Simulation summary

Ba3SiSeS3O (No. 160) by AK13 => electron effective mass 0.79 m0
Ti3VC2As2 (P3m1) by GGA-PBEsol => lowest zone-centre optic mode frequency (negative when imaginary) 126.0 cm-1, ρab (phonon-limited, 300 K) 46.16 μΩ-cm, phonon-limited resistivity along the c axis at room temperature 43.23 μΩ-cm, total EPC strength λ 0.476, average distance an electron travels between collisions at room temperature 3.913 nm
SbVO4 (No. 5) by r²SCAN => atomic volume 17 A^3/atom
RuPtO4 (No. 65), -1.2% biaxial strain in the (001) plane by r²SCAN+SOC => computed band gap 0.0 eV
Mg2NiAg (No. 123) by r²SCAN => crystallographic density Dx 5.647 g/cm^3, average nearest-neighbor distance 2.689 Å, lattice parameter a 3.052 Å, unit-cell edge length c 6.793 Å, mean distance between the nickel site and the 12 closest atoms 2.769 Å
CaPdRhP2 (No. 119), on the lattice of CaPdNiP2 by HSE => computed band gap 0.0 eV
ordered Ta1.5Nb0.5Au3 (No. 38) by PET-OMAD-S (machine-learned potential) => polycrystalline shear wave velocity 1.806 km/s, ΘD (elastic) 235.6 K
LaInSiSn (No. 47), on the lattice of LaInGaSn by SCAN+rVV10 (remark: doubtful) => ⟨vF⟩ 7.442 10⁵ m/s
Ta4C (I41/amd) by PET-OMAD-S (machine-learned potential) (remark: without LO-TO splitting) => highest Γ-point phonon frequency 653 cm-1
Sc3Au2Rh (No. 123) by r²SCAN => heat of formation -0.9 eV atom⁻¹
Sn3PbS3Se (No. 47) by WC => computed band gap 0.0 eV
B1 NaF, +3% biaxial strain in the (111) plane by LDA => computed smallest direct gap 6.100 eV [lab value: unstrained NaF (NaCl structure, Fm-3m): band gap = 11.6 eV]
2H-SnS2 (No. 164), +0.8% biaxial strain in the (10-10) plane by rVV10 (remark: without LO-TO splitting) => highest Γ-point phonon frequency 312 cm-1 [lab value: unstrained SnS2 (P-3m1): highest zone-centre phonon = 339 cm⁻¹ (single crystal, room-temperature far-infrared reflectivity)]
Ag2Ga2SSe3 (No. 5), +1.6% biaxial strain in the (001) plane, other dimensions held by HSE => computed band gap 1.5 eV
Li2TlAsI6 (No. 148) by MACE-MPA-0 (machine-learned potential) => atomic volume 40 A^3/atom
Sc6Pd4AlIn (No. 139) by LDA => computed band gap 0.0 eV
Cu3Au-type Ni3Sn, +1.6% uniaxial strain along [001] by GGA-PBEsol => density of states within about 0.2 eV of the Fermi energy 0.687 states/eV per atom, ⟨vF⟩ 1.485 10⁵ m/s, E_strain 1.711 meV per atom, σ_uniaxial (tensile > 0) 2.855 GPa
Cs2LiRhBr6 (No. 164) by HSE => highest zone-center phonon frequency of the computed cell 277.1 cm-1
Ba3MgO4 (No. 47) by GGA-PBEsol => atomic volume 18 A^3/atom
GaAg3 (No. 187) by GGA-PBEsol => ρab (phonon-limited, 300 K) 5.897 μΩ-cm, phonon-limited resistivity along the c axis at room temperature 4.569 μΩ-cm, total EPC strength λ 0.275, average distance an electron travels between collisions at room temperature 23.43 nm
LuHfN (No. 187) by SevenNet-l3i5 (machine-learned potential) => arithmetic mean of the Voigt and Reuss shear moduli 28.79 GPa, Hill Young's modulus EH 79.36 GPa, elastic tensor component C11 202.6 GPa, elastic tensor component C12 117.6 GPa, elastic tensor component C13 65.27 GPa, elastic tensor component C33 128.4 GPa
BiSBr (No. 11), +1.6% biaxial strain in the (100) plane by evGW@r²SCAN => computed band gap 2.7 eV [lab value: unstrained BiSBr (Pnma): optical gap = 1.96 eV (optical absorption)]
Fe4Cu5 (No. 139) by MACE-MPA-0 (machine-learned potential) => atomic volume 12 A^3/atom
SrCaGe2Se4 (P2/m), +2.4% biaxial strain in the (001) plane, other dimensions held by r²SCAN (remark: without LO-TO splitting) => highest Γ-point phonon frequency 194 cm-1
GdLaN2 (R-3m) by GGA-PBEsol => atomic volume 16 A^3/atom
RuAl5 (No. 123) by MACE-MPA-0 (machine-learned potential) => arithmetic mean of the Voigt and Reuss shear moduli 36.22 GPa, Hill Young's modulus EH 96.94 GPa, elastic tensor component C11 184.1 GPa, elastic tensor component C12 66.26 GPa, elastic tensor component C13 82.47 GPa, elastic tensor component C33 102.3 GPa
Cs2AgI (No. 123) by r²SCAN => directionally averaged hole effective mass (harmonic mean) 0.384 m0
CdAl2SnO6 (No. 164) by HSE06+D3(BJ) => electron effective mass 0.43 m0
CaAlLaAg (No. 99) by GGA-PBEsol => (ρλ)_c 54.18 10⁻¹⁶ Ω m², isotropic Poisson ratio (VRH) 0.303, polycrystalline longitudinal elastic wave velocity vl 3.839 km/s, polycrystalline shear wave velocity 2.041 km/s, ΘD (elastic) 231.2 K
Na2HPS4 (No. 8) by optPBE-vdW => atomic volume 23 A^3/atom
CsGeSe3 (No. 2) by GGA-PBEsol => directionally averaged hole effective mass (harmonic mean) 1.266 m0, arithmetic mean of the Voigt and Reuss shear moduli 7.56 GPa, Hill Young's modulus EH 19.26 GPa, isotropic Poisson ratio (VRH) 0.274, polycrystalline longitudinal elastic wave velocity vl 2.320 km/s
Ag2InGaSe2Te2 (No. 5), +3% biaxial strain in the (001) plane, other dimensions held by HSE (remark: without LO-TO splitting) => highest Γ-point phonon frequency 209 cm-1